Computed values

When tetragonal SnCu2Ag (P4/mmm, tetragonal) is calculated with PBEsol+D3 (remark: doubtful: it includes the strain energy of another functional's geometry), the formation enthalpy is 0.03 eV per atom. We ran DFT (r2SCAN) on ZnGeTi2O6 (R3) (remark: without LO-TO splitting) and found that its ω_max(Γ) is 660 cm-1. We ran DFT (r2SCAN) on cubic SnRh (P2_13, cubic) (uniaxial [110] strain of -0.5%) (remark: doubtful) and found that its electronic DOS in a window of about ±0.2 eV centered on the Fermi energy is 0.228 states/eV per atom. We ran r²SCAN+rVV10 on tetragonal Ni3Co4Fe7 (P4/mmm, tetragonal) (pressurized to 4 GPa) and found that its total magnetic moment per atom is 2.15 μ_B/atom. When NbVWS8 (Cm) (at 2 GPa) is calculated with rev-vdW-DF2, the electronic DOS in a window of about ±0.4 eV centered on the Fermi energy is 0.300 states/eV per atom. We ran rev-vdW-DF2 on tetragonal CuMgO2 (P4mm, tetragonal) (in the MgSnO2 lattice) (remark: doubtful) and found that its electronic DOS in a window of about ±0.4 eV centered on the Fermi energy is 0.335 states/eV per atom. We ran hybrid DFT (HSE06) on monoclinic GaIn5As6 (Cm, monoclinic) (+3.6% isotropic strain within the (001) plane) (remark: doubtful: the step to a band edge, which was taken from another method's bands, may not hold here) and found that its theoretical lowest direct band-gap energy E_dir is 0.261 eV. We ran EAM (force field) on L12 AuPd3 (Pm-3m, cubic) (+2% isotropic strain within the (110) plane) (remark: without LO-TO splitting) and found that its ω_max(Γ) is 190 cm-1. We ran DFT (PBE) on rhombohedral GeSi3 (R3m, rhombohedral) and found that its volume is 21.3 Å³/atom. We ran MACE-MPA-0 (machine-learned potential) on rhombohedral In3BiO6 (R3, rhombohedral) (-1% isotropic strain within the (11-20) plane) and found that its strain energy is 1.606 meV atom⁻¹ and its average in-plane stress (tensile positive) is -1.845 GPa. When ScV3ZnO8 (Cc) is calculated with DFT (r2SCAN), the total magnetic moment per atom is 0.00 μ_B/atom. When trigonal WMoSe4 (P-3m1, trigonal) is calculated with GFN1-xTB (tight binding), the m_e* is 1.11 m_e. Experimentally, SnRb2Cl6 (Fm-3m) has a highest zone-centre phonon of 318 cm⁻¹ (at room temperature, by Raman spectroscopy, on small crystals). When vacancy-ordered double perovskite SnRb2Cl6 (uniaxial [110] strain of -3%) is calculated with DFT (PBEsol) (remark: without LO-TO splitting), the ω_max(Γ) is 307 cm-1. We ran DFT (PBE) on Bi2FeScO6 (R3) and found that its total magnetic moment per atom is 0.50 μ_B/atom. When cubic Ti2CaBaO6 (Fm-3m, cubic) is calculated with hybrid DFT (HSE06), the theoretical bandgap energy is 3.21 eV. We ran DFT (PBE) on rhombohedral GaAlIn2O6 (R3, rhombohedral) (-3% isotropic strain within the (0001) plane) and found that its ε_zz (z normal to the (0001) plane) is 2.367 %. When rhombohedral Ni2CoFe (R3m, rhombohedral) is calculated with DFT (PBEsol), the total magnetic moment per atom is 1.42 μ_B/atom. Measurements on TiK2F6 (P-3m1) find a volume of 14.63 Å³/atom (diffraction). When trigonal TiK2F6 (P-3m1, trigonal) is calculated with DFT (PBE), the volume is 15.6 Å³/atom. When orthorhombic Ta2ZrC3 (Cmcm, orthorhombic) is calculated with DFT (PBEsol), the formation enthalpy is -0.77 eV per atom. We ran DFT (PBEsol) on monoclinic AuCoTe4 (P2_1/c, monoclinic) (in the CoCuTe4 lattice) and found that its mean NN distance is 2.512 Å and its ⟨d⟩ from the Au site to its 6 NNs is 2.756 Å. When orthorhombic IrFeP (Amm2, orthorhombic) (-3% isotropic strain within the (001) plane) is calculated with DFT (PBE), the volume is 12.6 Å³/atom. In the lab, FeRh (Pm-3m) shows a saturation moment per atom of 1.85 μB (CsCl-type, polycrystal, 52.0 at.% Rh; high-temperature ferromagnetic phase, extrapolated to 0 K, magnetization). When CsCl-type FeRh is calculated with WC, the total magnetic moment per atom is 2.12 μ_B/atom. We ran DFT (PBEsol) on LiBiO3 (R-3c) (remark: doubtful) and found that its m_h* (harmonic average over directions) is 2.646 m_e. When Zn3WN4 (Pmn21) (-1.2% biaxial strain in the (100) plane) is calculated with DFT (PBEsol), the longest W–neighbour distance in the first coordination sphere is 1.883 Å and the ε_zz (z normal to the (100) plane) is 1.158 %.